Simulation summary

At the HSE06@PBE level, the (110) facet of tetragonal SiS$_{2}$ [I-42d] (t$_{film}$ = 14.0 Å) shows a calculated energy band gap of 3.60 eV.
According to DFT (LDA), a neutral molybdenum monovacancy (site 2 of 2) in Mo3 Se8 W1 [P-6m2] (calculated in a cell of 36 atoms) (remark: doubtful: the moment doesn't fit the electron count, so bands are partly filled on this k-mesh) has a net spin magnetisation per cell of 0.699 μB and a highest spin moment of any atom of 0.147 μB.
According to HSE06@PBE, a (110) film of GaN (about 8 Å thick) has a calculated energy band gap of 2.87 eV.
According to DFT (PBE), the (010) facet of Al4 Cu5 Ir1 [C2/m] (t$_{film}$ = 8.0 Å) has an electron work function of 4.66 eV.
According to PBE+D3(BJ), a sheet of β-InSe [P63/mmc] (3 layers) has a hole effective mass (harmonic mean over directions) of 2.074 m_0.
According to DFT (PBE), the (010) facet of La2 Lu1 O6 Y1 [Cm] (t$_{film}$ = 3.8 Å) has a VBM depth below vacuum of 4.51 eV.
At the DFT (PBE) level, the (100) facet of Nb1 O4 Ti1 [I-4m2] (t$_{film}$ = 7.9 Å) shows a surface energy γ of 0.56 J/m2.
As measured, Na3Sb (P63/mmc) has a formation enthalpy of -47.2 kcal/mol, or -0.512 eV/atom (Na3Bi type, 298 K). According to DFT (PBEsol), Na3As-type Na$_{3}$Sb has a heat of formation of -0.42 eV/atom.
At the BLYP level, the (100) surface of ZrTi4N5 [C2/m] (17.5 Å film) shows an electron work function of 3.25 eV.
At the revPBE level, CaNiH3 [Pm-3m] shows a DOS within ~0.4 eV of E$_{F}$ of 0.177 states/eV per atom.
According to DFT (r2SCAN), Au substituting for Co (next to 2 Co, 2 Pt and 6 Si) in Co2PtPdSi4 [Pm] (1 in 8) has a ΔE$_{sub}$ of 1.67 eV.
At the DFT (PBE) level, silicon-site phosphorus (next to 1 Si and 3 Sn) in Si2 Sn1 [P-3m1] (1 out of 16) (remark: doubtful) shows a ΔE$_{sub}$ of -0.09 eV.
According to DFT (PBE), vanadium-site magnesium in a sheet of Cl3 V1 (12.5% Mg doping) has an electron work function of 5.91 eV.
At the PBE+rVV10L level, the (010) facet of As2 Cd1 Rb1 Y1 [Cmc2$_{1}$] (t$_{film}$ = 22.5 Å) shows a calculated energy band gap of 0.31 eV.
According to r²SCAN+rVV10, carbon-site chlorine (next to 6 Zr) in C4 Ti1 Zr3 [Pm-3m] (1 out of 16) has a DOS within ~0.4 eV of E$_{F}$ of 0.208 states/eV per atom.
According to PW91, Pd1 Se2 [Pa-3] has a DOS within ~0.4 eV of E$_{F}$ of 0.562 states/eV per atom.
According to EAM (force field), the (11-20) surface of TiAl [P-6m2] (10.1 Å film) has a surface energy γ of 1.26 J/m2.
According to DFT (r2SCAN), Al2 Co1 Ni1 [P4/mmm] has a magnetization M of 0.19 μB per atom.
According to TPSS, C2 Si2 Sn1 Ta1 [Imm2] has a DOS within ~0.4 eV of E$_{F}$ of 0.349 states/eV per atom.
At the revPBE+D3(BJ) level, the (11-20) facet of Ca3 S1 Se2 [P-6m2] (t$_{film}$ = 10.2 Å) (remark: doubtful: it includes the strain energy of another functional's geometry) shows a surface energy γ of 1.07 J/m2.
At the DFT (PBE) level, Si substituting for Ga (site 2 of 3) in InGa3Al2P6 [P3m1] (16.7% Si) (remark: doubtful) shows a net spin magnetisation per cell of 0.127 μB and a highest spin moment of any atom of 0.019 μB.
According to DFT (r2SCAN), B1 Rb1 Se3 [P2$_{1}$/c] has a separation of the closest pair of atoms of 2.046 Å.
As measured, WS2 (R3m) has an ionisation energy of 5.74 eV (film, 1 layer). At the DFT (LDA) level, a 2D sheet of rhombohedral WS$_{2}$ (2-layer-thick film) (remark: doubtful) shows a VBM depth below vacuum of 5.43 eV.
According to revPBE+D3(BJ), As substituting for C (site 1 of 2) in Si3C2Ge [P21] (1 in 8) has a DOS within ~0.4 eV of E$_{F}$ of 0.167 states/eV per atom.